Calculations on Sc3VN4 in Cmmm with PBEsol+DMFT yield a calculated electronic band gap of 0.0 eV. Calculations on LaZrN$_2$ in R$\bar{3}$m, no. 166 (using the YZrN$_2$ cell parameters) with MS0 yield a calculated electronic band gap of 0.0 eV. Calculations on Ru$_7$Ir in Fmm2, no. 42 with HSE06 hybrid DFT yield a calculated electronic band gap of 0.0 eV. Calculations on SrLaAg$_2$Sn$_2$ in P$\bar{3}$m1, no. 164 (using the SrLaAg$_2$Ge$_2$ cell parameters) with HISS+SOC yield a calculated electronic band gap of 0.0 eV. Calculations on InPO$_2$ in R$\bar{3}$m, no. 166 with optB86b-vdW yield a calculated electronic band gap of 0.0 eV. With r2SCAN meta-GGA, we obtain for K2PtF4Cl2 in I4/mmm a calculated electronic band gap of 2.2 eV. With HSE06 hybrid DFT, we obtain for K2LaBiS4 in P2/m a calculated electronic band gap of 2.8 eV. Calculations on hexagonal chromium disilicide with GW (G₀W₀@HSE06) yield a calculated electronic band gap of 0.8 eV. Measurements on it find a band gap of 0.4 eV (hexagonal C40, quoted from earlier experiments).